Calculated properties

When Ti$_{4}$N$_{4}$SO (space group Cm) is calculated with GGA-PBE, the mean atomic volume is 17.2 A^3/atom. When ordered In$_{0.2}$Ga$_{0.4}$Al$_{0.4}$As$_{0.2}$P$_{0.8}$ (space group Cm) is calculated with GFN1-xTB (tight binding), the mean atomic volume is 22.6 A^3/atom. When rock-salt ScS is calculated with GGA-PBEsol, the mean atomic volume is 17.0 A^3/atom. In experiments on ScS (Fm-3m), the volume is 17.23 Å³/atom (diffraction). We ran r²SCAN on SnCeSr$_{2}$O$_{6}$ (space group P4/mmm) and found that its mean atomic volume is 15.2 A^3/atom.